Simulation summary

HISS predicts that the tetragonal gadolinium orthoniobate(1 0 1) surface (d_slab = 4.7 Å) (remark: doubtful: the cells may differ in a second way, such as a distortion that only some of them made, so their differences needn't come from the stated change) has a computed electronic band gap of 5.60 eV. Experiment gives bulk GdNbO4 (monoclinic fergusonite, C2/c) a band gap of 4.93 eV (powder, UV-vis diffuse reflectance).
DD-RSH-CAM gives LiCuGa2Se4 [I-42m] a computed width of the largest electronic gap close to E_F of 2.075 eV and a computed energy separation between the highest filled and lowest empty states of 2.075 eV.
HSE06 hybrid DFT gives the Hg₂Zn₃S₄Se(0 1 0) surface [Cm] (d_slab = 5.9 Å) a surface energy per unit area of 0.35 J/m^2.
HSE06 hybrid DFT gives SrCuCrS3 [P21/m] a computed width of the largest electronic gap close to E_F of 1.354 eV, a computed energy separation between the highest filled and lowest empty states of 1.354 eV and a largest atomic spin magnetic moment of 2.987 μB.
MACE-MPA-0 (machine-learned potential) gives the La₂AuP₂O(1 1 0) surface [C2/m] (d_slab = 8.0 Å) a surface energy per unit area of 1.09 J/m^2.
HSE06+D3(BJ) gives hafnium(IV) selenide [R-3m] an average volume per atom of 24.1 Å3/atom.
EV93 predicts that BaTiP2O8 [P-3] has a relative permittivity ε_r (electronic contribution, averaged over directions) of 3.564, a direction-averaged n(0) of 1.888 and a birefringence (n_e − n_o) of -0.073.
OFR2 predicts that the neutral calcium vacancy (V_{Ca}) in CaPdCd [Pnma] (cell size N_atoms = 24) has an electronic DOS in a window of about ±0.4 eV centered on the Fermi energy of 0.397 states/eV per atom.
r²SCAN+SOC predicts that the HfRhAs(0 0 1) surface [Pnma] (d_slab = 11.3 Å) has an electronic DOS in a window of about ±0.2 eV centered on the Fermi energy of 0.356 states/eV per atom.
HSE06 hybrid DFT gives the Cu₂InAlTe₄(1 0 0) surface [I-42m] (d_slab = 6.1 Å) an avg. NN distance r_NN of 2.594 Å, a distance between the top and bottom atomic planes of the slab of 5.787 Å and a shortest interatomic distance d_min of 2.502 Å.
optB88-vdW gives La substituting for Sr (site 1 of 2) in Ba7Sr4Ca [P-3m1] (1 in 16) a computed energy separation between the highest filled and lowest empty states of 0.000 eV.
GGA-PBEsol predicts that Ga₃Al₂P₂Sb₃ [Cm] has a hole conductivity effective mass (directional harmonic mean) of 0.241 m_0, a Voigt–Reuss–Hill shear modulus of 36.56 GPa, a Hill Young's modulus E_H of 92.13 GPa, an isotropic Poisson ratio (VRH) of 0.260 and a H_V (empirical estimate) of 5.521 GPa.
BEEF-vdW predicts that Sc substituting for Zr in a sheet of ZrTiSe2Te2 (1 in 12) (remark: doubtful) has a net magnetic moment of the simulation cell (spin only) of 1 μB.
HSE06 hybrid DFT gives a neutral zinc-on-tellurium antisite defect (Zn_{Te}) in BeZn₂Se₂Te [P3m1] (pure-element reservoirs, 24-atom supercell) (remark: doubtful: it includes the strain energy of another functional's geometry) a formation enthalpy of 4.65 eV.
rVV10 predicts that an ultrathin sheet of Hf₂ZrSn₂S₁₀ [Cm] (thickness 1 layer) has a m_e* of 0.75 m_0.
SevenNet-0 (machine-learned potential) gives Sn₄Ge₄SeSTe₆ [P-1] an E_f of -0.23 eV atom⁻¹.
r2SCAN meta-GGA gives the ZrAl₂Si(1 0 0) surface [I4/mmm] (d_slab = 3.8 Å) an avg. NN distance r_NN of 2.712 Å, a distance between the top and bottom atomic planes of the slab of 2.383 Å and a shortest interatomic distance d_min of 2.677 Å.
HSE06 hybrid DFT gives the (10-10) surface of Ba2Ag [P-3m1] (12.3 Å film) (remark: doubtful: it includes the strain energy of another functional's geometry) a surface energy per unit area of 0.37 J/m^2.
GAM predicts that the cadmium carbodiimide(11-20) surface [R-3m] (d_slab = 12.3 Å) has an ionization potential (IP) of 4.88 eV.
TM predicts that Cd substituting for Al in Nb4AlC3 [P63/mmc] (16.7% Cd) has an electronic DOS in a window of about ±0.4 eV centered on the Fermi energy of 0.273 states/eV per atom.
r²SCAN+SOC predicts that the Pd₂AsTe(11-20) surface [P-6m2] (d_slab = 7.9 Å) has a surface energy per unit area of 0.54 J/m^2.
GGA-PBEsol predicts that tetracobalt nitride [Pm-3m] has an electronic DOS in a window of about ±0.4 eV centered on the Fermi energy of 1.206 states/eV per atom, a spin polarization ratio near the Fermi energy of -70.87 % and a largest atomic spin magnetic moment of 1.926 μB. When Co4N (Pm-3m) is measured, the ordered moment is 1.75 μB (film, for Co, 17 K, polarised neutron reflectivity at 0.5 T).
r2SCAN meta-GGA gives substitutional rhenium on the niobium site (Re_{Nb}) in trigonal LN (1 of 8 replaced) a computed width of the largest electronic gap close to E_F of 2.124 eV and a computed energy separation between the highest filled and lowest empty states of 0.081 eV. Experiment gives undoped LiNbO3 (R3c) a band gap of 4.19 eV (ultraviolet reflectivity).
GGA-PBEsol gives CaZnIn₂N₂ [Imma] (remark: doubtful: the cell and its end members may not have kept one structure) an alloy formation enthalpy from the P4/nmm parent compounds CaInN and ZnInN of 84.19 meV/atom.
DFT-LDA predicts that TiHf₂TaSe₈ [C2/m] has an electronic DOS in a window of about ±0.4 eV centered on the Fermi energy of 0.381 states/eV per atom.
r²SCAN+rVV10 predicts that a sheet of NiC4N2H8O4 [C2/m] (2 layers) has a hole conductivity effective mass (directional harmonic mean) of 1.023 m_0 and a largest atomic spin magnetic moment of 1.674 μB.
HISS predicts that the BaScAgS₂Se(1 1 0) surface [Cmcm] (d_slab = 7.7 Å) has a computed lowest direct bandgap of 3.268 eV.
r²SCAN+rVV10 gives substitutional vanadium on the tin site in ZnGa₂SnN₄ [Pmm2] (1 of 4 replaced) (remark: doubtful: it includes the strain energy of another functional's geometry) an energy of substitution of -1.96 eV.
GGA-PBEsol gives Ni₆Ga₈Al [R-3] an electronic DOS in a window of about ±0.4 eV centered on the Fermi energy of 0.289 states/eV per atom, a Voigt–Reuss–Hill shear modulus of 77.11 GPa, a Hill Young's modulus E_H of 196.2 GPa, an elastic tensor component C11 of 238.0 GPa, an elastic tensor component C12 of 92.68 GPa and an elastic tensor component C13 of 80.51 GPa.
PBEsol+DMFT predicts that Hf₄Zr₄Ir₄Co₃Ni [P-43m] (remark: not the ground state) has a largest long-lived d-shell local moment in the paramagnetic state of 0.761 μB, an instantaneous d-shell moment (maximum over sites) of 1.528 μB and a mass enhancement factor of 1.594.
WC gives the neutral magnesium vacancy (V_{Mg}) (site 3 of 3) in SrCa₂Mg₉ [R-3m] (pure-element reservoirs, 48-atom supercell) (remark: doubtful: it includes the strain energy of another functional's geometry) a formation enthalpy of 1.03 eV.
r2SCAN meta-GGA gives Ta substituting for V (6-fold site) in V4C3Si [P63/mmc] (12.5% Ta) a lattice parameter a of 2.972 Å, a lattice parameter c of 21.79 Å, a mean distance between the dopant and its 6 nearest neighbours of 2.185 Å and a volumetric strain based on volume per atom of 3.406 %.